Simulation summary

We ran PBEsol on the (010) surface of Ta2O5 (Cmmm) (6.6 Å film) (remark: doubtful: it includes the strain energy of another functional's geometry) and found that its surface energy is 0.81 J m-2.
As measured, Tl3AsS3 (R3m) has a volume of 26.41 Å³/atom (diffraction). When ellisite (Tl₃AsS₃) is calculated with r2SCAN, the atomic volume is 27.6 Å³ per atom.
When Sr replacing K in KMgP (P4/nmm) (1 of 8 replaced) is calculated with PBEsol, the energy of substitution is 0.50 eV.
We ran PBE on Cs5Ca2As3 (I4/mmm) and found that its crystallographic density Dx is 4.000 g/cm³, its mean nearest-neighbour distance is 3.504 Å, its lattice constant a is 5.524 Å, its unit cell dimension c is 26.38 Å and its average distance between Cs and its 11 nearest neighbours is 3.866 Å.